Computed values

LaGeO2(PO4) [P-1], no spin by r2SCAN+rVV10 -> heat of formation -2.77 eV per atom
MgMo$_{3}$O$_{6}$ [Pc, #7] by r2SCAN+U (remark: not an altermagnet) -> degree of spin polarisation of a current flowing in the best direction 0.00 %, maximal altermagnetic spin-splitting energy 0.00 eV, mean altermagnetic band splitting 0.000 eV
rock salt HfN [Fm$\bar{3}$m, #225] by r2SCAN meta-GGA -> elastic shear modulus 164 GPa, E-modulus 413 GPa; vs experiment: shear modulus = 174 GPa (rock salt), Young's modulus = 420 GPa (ceramic, 298 K, 5% porosity)
V3C2 [Cmcm] by PBEsol+DMFT at 600 K with a fixed double counting, paramagnetic -> DMFT gap in the paramagnetic phase 0.0 eV, m*/m$_{band}$ (DMFT) 1.21, γ$_{DMFT}$ per f.u. 6.7 mJ/(mol K²), max. local √⟨m_z²⟩ (DMFT) 1.78 Bohr magnetons, maximum persistent local magnetic moment along one axis in the paramagnetic state (DMFT) 0.12 Bohr magnetons
ScHf$_{3}$N$_{5}$ [P6$_{3}$/mmc, #194] by r2SCAN meta-GGA -> total magnetic moment per atom 0.00 μB per atom
PtSnO$_{4}$(CO$_{2}$) [P2$_{1}$, #4] by r2SCAN+rVV10 -> computed minimum direct band gap 1.46 eV
ScZr4Ti3Fe16 [P-43m] by DFT (PBEsol) -> total magnetic moment per atom 0.93 μB per atom
MnIrGa [I-4m2] by r2SCAN meta-GGA -> total magnetic moment per atom 0.00 μB per atom
CuRhS$_{2}$ [P3m1, #156] by r2SCAN meta-GGA -> calculated density 5.92 g/cc, decomposition energy (negative if stable) 96 meV/atom, cohesive energy 4.22 eV per atom
AgGeF$_{3}$ [C2/m, #12] by r2SCAN meta-GGA -> heat of formation -1.91 eV per atom
KAgF4 [Cmcm], start: r²SCAN by G0W0@r2SCAN -> minimum direct gap from r²SCAN-based G₀W₀ 6.52 eV, G₀W₀/r²SCAN gap difference E$_{g}$(direct) − E$_{g}$(fundamental) 0.02 eV
NbSn$_{2}$Bi [P$\bar{1}$, #2] by r2SCAN+rVV10 -> average volume per atom 25.9 A^3/atom
Fe$_{2}$As [P4/nmm, #129] by r2SCAN+rVV10 -> average volume per atom 13.8 A^3/atom; vs experiment: volume = 13.10 Å³/atom (diffraction)
Th$_{3}$IrO$_{4}$H$_{5}$ [P4/mbm, #127] by r2SCAN+rVV10 -> average volume per atom 11.3 A^3/atom
SrGa$_{2}$GeSiO$_{8}$ [P2$_{1}$/c, #14] by a fit to the RPA's screening (on r2SCAN's bands) -> inverse screening radius 1.34 Å⁻¹
AcPtPb [P6$_{3}$/mmc, #194] by r2SCAN meta-GGA -> heat of formation -0.86 eV per atom
La$_{2}$TiAu$_{4}$O$_{2}$ [Cmce, #64] by r2SCAN meta-GGA -> max. atomic moment 1.01 Bohr magnetons, μ$_{0M}$ 0.00 T, magnitude of the spin polarization at the Fermi level 0.00 %, min(E$_{non}$-FM) − E$_{FM}$ -28 meV per magnetic atom
CaCoCrWSe$_{6}$ [P1, #1] by r2SCAN meta-GGA (remark: the magnetic order is undecided) -> total magnetic moment per atom 0.03 μB per atom
Hf$_{2}$Sn$_{4}$Nb$_{2}$O$_{13}$ [P1, #1] by r2SCANh -> total magnetic moment per atom 0.00 μB per atom
Co$_{2}$Al$_{2}$S$_{5}$ [Pc, #7] by r2SCAN+rVV10 -> calculated density 3.25 g/cc, decomposition energy (negative if stable) 24 meV/atom, cohesive energy 4.56 eV per atom
RaI$_{2}$ [Fm$\bar{3}$m, #225] by r2SCAN meta-GGA -> total magnetic moment per atom 0.00 μB per atom
MoCrAl4 [Pmmm], no spin by r2SCAN meta-GGA -> calculated density 4.94 g/cc, cohesive energy 3.97 eV per atom, density of states at the Fermi level 0.754 per eV per atom
Bi$_{2}$O$_{3}$ [R3, #146] by r2SCAN meta-GGA -> average volume per atom 31.8 A^3/atom; vs experiment: Bi2O3 (P-421c): volume = 16.88 Å³/atom (diffraction)
CuTi$_{2}$Te$_{4}$ [Fd$\bar{3}$m, #227], double counting: fixed, kelvin: 600 by PBEsol+DMFT at 600 K with a fixed double counting -> magnetic-ion share of the DMFT DOS at the gap edge where that share is smaller (0 if gapless or if a wide band sets the gap) 0.00 %